According to GLLB-SC, magnesium germanium nitride (MgGeN2) [R-3m, rhombohedral] (biaxial ε∥ = +1.5%, (0001) plane) (remark: doubtful) has a hole conductivity effective mass (directional harmonic mean) of 0.717 m₀.
At the DFT (PBEsol) level, AlB2-type MgB2 [P6/mmm] shows a V/N of 9.5 Å^3/atom. When it is measured, the volume is 9.68 Å³/atom (diffraction).
According to r2SCAN meta-GGA, MoW2TaC4 [Pmm2, orthorhombic] (remark: without LO-TO splitting) has a highest phonon wavenumber at q = 0 (without LO–TO splitting) of 739 cm⁻¹.
According to DFT (PBEsol), zinc-blende ZnSe [F-43m] (-1% uniaxial strain along [001]) has a hole conductivity effective mass (directional harmonic mean) of 0.215 m₀, an E_strained − E_unstrained of 0.373 meV/atom and a longitudinal stress in uniaxial tension (+) or compression (−) of -0.484 GPa. Experiment gives unstrained ZnSe (zincblende, F-43m) a hole mass of 0.6 m_e.